Compound; Space group; expt.; Functional; Remark; Result
CaTlP; P63/mmc; -; r²SCAN+rVV10; -; magnetic moment 0.00 μB per atom
Sr2WO5; Pna21; -; a learned potential, harmonic, on a structure that the potential relaxed and DFT didn't; -; "lowest optical phonon at Γ (negative if imaginary) by a learned potential -44 cm⁻¹; highest phonon at Γ without the LO shift by a learned potential 879 cm⁻¹; lowest phonon among the waves that double the cell (negative if imaginary) by a learned potential -69 cm⁻¹; most imaginary phonon (negative, or 0 if there is none) by a learned potential -69 cm⁻¹; top of the phonon spectrum by a learned potential 882 cm⁻¹"
Ra2RhH4; I4/mmm; -; PBEsol; -; volume 18.6 Å³ per atom
LaMg2InTe4; R3m; -; r²SCAN+rVV10; -; volume 35.7 Å³ per atom
KTeO3; Fm-3m; -; r2SCAN; -; volume 13.6 Å³ per atom
Li2ZnGeO4; I-4m2; -; r²SCAN, averaged at 300 K; -; mean hole mass 1.97 mₑ
TlOH; Cmc21; -; a calculation of effective masses (r²SCAN on HSE06+D3's structure, without spin-orbit coupling); -; "mean hole mass 0.74 mₑ; density-of-states mass of the electrons 1.10 mₑ; electron mass in the lightest direction 0.34 mₑ; electron mass in the heaviest direction 0.60 mₑ; electrons' distance to the next band at their edge 0.80 eV; density-of-states mass of the holes 1.16 mₑ"
Na2Te2; Pbam; -; r²SCAN+rVV10 with independent particles and HSE06's gap, where absorption reaches 1 per μm; by direct transitions alone, 1.06 eV above the indirect gap; photon energy at which absorption reaches 1 per μm 1.77 eV
LaV3O9; P21/m; -; HSE06; -; computed least direct gap 4.22 eV
β-GaS; -; volume 21.57 Å³/atom (diffraction); r2SCAN; -; volume 22.6 Å³ per atom
AgBiTi2O6; I4mm; -; r2SCAN; -; "density 6.64 g/cm³; cohesive energy 5.46 eV/atom"
rock salt ScSe; Fm-3m; -; r2SCAN; -; phonon-limited resistivity at 300 K along the best direction in r2SCAN 65.47 μΩ cm
Nb4Re3Sn; Im-3m; -; r2SCAN; -; magnetic moment 0.00 μB per atom
Hg3Ga2Te5Br2; P1; -; r²SCAN+rVV10; -; computed least direct gap 1.41 eV
Sr2PtGaGe2; P-6m2; -; PBEsol, from the Fermi surface; -; mean plasma frequency 3.44 eV
CsRbPtP2; Cmcm; -; HSE06; -; "computed least direct gap 1.56 eV; computed band gap with spin-orbit coupling 1.39 eV"